{"compound": "SnCoLi₂S₄", "space_group": "Pc, No. 7", "measured": "volume = 21.15 Å³/atom (296 K, diffraction)", "method": "PBE", "volume [Å3/atom]": 21.5}
{"compound": "molybdenum tetrachloride (MoCl₄)", "space_group": "P2/m, No. 10", "method": "r2SCAN+rVV10", "maximum local moment m_max [μ_B]": 1.37, "net magnetization [T]": 0.19, "unsigned degree of spin polarisation at EF [%]": 100, "E(lowest non-FM order) − E(FM) [meV per magnetic atom]": 9}